DFT results

Task: estimate the DFT-HSE06 result for C8H15FN6O4S in P-1.
Answer: calculated bandgap 4.54 eV

Q: What does r2SCAN+rVV10 give for Tl₃Ca₂UTe₆ in C2/m, monoclinic?
A: The calculated bandgap is 0.55 eV.

Task: estimate the DFT-HSE06 result for In2S3 in C2/m.
Answer: calculated bandgap 1.59 eV
When In2S3 (β, I41/amd) is measured, the band gap is 2.0 eV.

Q: What does DFT-HSE06 give for Y3Mg2Sb3O14 in R-3m?
A: The calculated bandgap is 4.88 eV.

Task: estimate the DFT-HSE06 result for Cu₂ZrTeSe₂ in C2/m, monoclinic.
Answer: calculated bandgap 0.54 eV

Task: estimate the DFT-HSE06 result for Ra₃Mn₂O₈ in R-3m, rhombohedral.
Answer: calculated bandgap 3.50 eV

Q: What does r2SCAN+U+rVV10 give for GaVI₄ in P2/m, monoclinic?
A: The calculated bandgap is 0.00 eV.

Task: estimate the DFT-HSE06 result for K₃H₂Br in P-3m1, trigonal.
Answer: calculated bandgap 4.79 eV

Q: What does DFT-r2SCAN give for YNi₃Ga₂ in P-62m, hexagonal?
A: The calculated bandgap is 0.00 eV.

Q: What does DFT-HSE06 give for MgSc₂S₄ in Pnma, orthorhombic?
A: The calculated bandgap is 2.79 eV.
In experiments on MgSc2S4 (Fd-3m), the band gap is 3.0 eV (powder, 300 K, optical).

Task: estimate the DFT-r2SCAN result for TiVS3 in P21/m.
Answer: calculated bandgap 0.00 eV

Task: estimate the DFT-HSE06 result for C₉H₆O₇Sr in P-1, triclinic.
Answer: calculated bandgap 4.30 eV

Task: estimate the DFT-HSE06 result for C13H15N2O5PS in P-1.
Answer: calculated bandgap 3.95 eV

Task: estimate the DFT-HSE06 result for La₅As₂O₁₀Cl in C2/m, monoclinic.
Answer: calculated bandgap 4.54 eV

Task: estimate the r2SCAN+rVV10 result for C₉H₁₄N₂O₂S in P-1, triclinic.
Answer: calculated bandgap 2.81 eV

Task: estimate the DFT-r2SCAN result for Nb3CSb in Cmcm.
Answer: calculated bandgap 0.00 eV

Task: estimate the DFT-HSE06 result for Sc₆CO₂N₂ in C2/m, monoclinic.
Answer: calculated bandgap 0.00 eV

Q: What does r2SCAN+rVV10 give for LuBr₂Cl in C2/m, monoclinic?
A: The calculated bandgap is 4.43 eV.

Task: estimate the DFT-HSE06 result for NaYZrS₄ in P2/m, monoclinic.
Answer: calculated bandgap 2.00 eV

Task: estimate the r2SCAN+U result for CsSnMoF₆ in Imma, orthorhombic.
Answer: calculated bandgap 3.14 eV

Task: estimate the r2SCAN+U+rVV10 result for Rb2Fe2Br7 in P1.
Answer: calculated bandgap 0.92 eV

Q: What does DFT-HSE06 give for AgMg₂WO₆ in P2₁/c, monoclinic?
A: The calculated bandgap is 1.74 eV.

Task: estimate the DFT-HSE06 result for Li2AgI3 in Cc.
Answer: calculated bandgap 4.13 eV

Task: estimate the DFT-HSE06 result for RbMnPaS3 in Cmcm.
Answer: calculated bandgap 0.00 eV